DFT results

Cd3ZnS4 [Pm], -1% biaxial strain in the (001) plane by HSE06@PBE -> computed minimum direct band gap 2.184 eV
InS, sheet, +1.5% uniaxial strain in its plane, at right angles to a shortest lattice vector, other dimensions held by PBEsol -> conduction-band effective mass 0.23 m₀
ordered MoS0.5Se1.5, ultrathin sheet, +4% uniaxial strain along a shortest lattice vector by Stillinger-Weber (force field) -> strain energy Es 14.33 meV per atom, uniaxial stress (tension positive) 3.638 N/m
ordered GaTe0.5Se0.25S0.25 [#156] by LDA -> formation energy per atom -0.43 eV per atom
skutterudite RhSb3, +1.2% biaxial strain in the (001) plane by MACE-MPA-0 (machine-learned potential) -> strain energy Es 4.756 meV per atom, mean in-plane stress σ∥ (positive = tensile) 2.413 GPa
CaFCl [#194], +1% biaxial strain in the (11-20) plane by HSE06@PBE -> computed VBM–CBM gap 7.13 eV
TiNbCo3Al3 [#115] by PET-OMat-S (machine-learned potential) -> second-order elastic constant C44 79.07 GPa, Voigt-Reuss-Hill Poisson ratio ν_VRH 0.332
CuPt [P-6m2], on the lattice of NiPt by r2SCAN -> mean Fermi velocity ⟨vF⟩ 7.975 10⁵ m/s
3C-SiC [#216], -1.2% uniaxial strain along [001] by PBEsol -> computed minimum direct band gap 4.429 eV; vs lab value: unstrained SiC (3C, F-43m): smallest direct gap 6.0 eV (298 K)
LiSbOSe [#160], on the lattice of LiSbOS by PBEsol -> orientationally averaged effective hole mass (harmonic average) 0.520 m₀
fcc Cu by PBEsol -> average volume per atom 11.3 Å³/atom; vs lab value: volume 11.83 Å³/atom (diffraction)
Ti2Nb4C3 [#164] by PBEsol (remark: doubtful) -> D(E) averaged from about 0.2 eV below to about 0.2 eV above EF 0.715 states/eV per atom